Calculations on hexagonal ReB2 with DFT (PBEsol) yield a unit-cell edge length a of 2.890 angstrom and a c-axis lattice parameter of 7.453 angstrom. In experiments on it, a = 2.899, c = 7.493 Å (synchrotron powder XRD).

With DFT (LDA), we obtain for monoclinic TaCl4 (space group C2/m, #12) an atomic volume of 22.6 Å^3/atom. Measurements on it find a volume of 24.57 Å³/atom (diffraction).

Calculations on Ag2PdO2 (space group Immm) (on the r2SCAN structure) with DD-RSH-CAM with spin-orbit coupling yield a calculated smallest valence-to-conduction band separation at the same k-point of 2.35 eV.

Calculations on diamond cubic Si (space group Fd-3m) with BEEF-vdW yield a longitudinal sound speed of 8.80 km/s, a transverse elastic wave velocity of 5.34 km/s and a θ_D of 640 K. Experimentally, it has a longitudinal speed of sound of 8433 m/s (diamond structure), a transverse speed of sound of 5.3 km/s (cubic) and a Debye temperature of 640 K.

With HSEsol, we obtain for omeiite (OsAs2) an atomic volume of 16.5 Å^3/atom. When it is measured, the volume is 16.66 Å³/atom (298 K, diffraction).

With PBE0, we obtain for NaFeO2 (space group Pna21) a site-resolved spin magnetic moment of Fe of 3.74 μB. As measured, it has an ordered moment of 4.2 μB (β, for Fe, 290 K).

Calculations on GdAs (space group Fm-3m) with DFT (PBEsol) yield a formation energy from the elements of -1.55 eV atom⁻¹. As measured, it has a formation enthalpy of -74.4 kcal/mol (NaCl structure).

Calculations on tetragonal FeGa3 (space group P4_2/mnm, #136) with DFT (r2SCAN) yield a unit-cell edge length a of 6.184 angstrom and a c-axis lattice parameter of 6.498 angstrom. Experimentally, it has a = 6.265, c = 6.557 Å (powder X-ray diffraction with Si internal standard).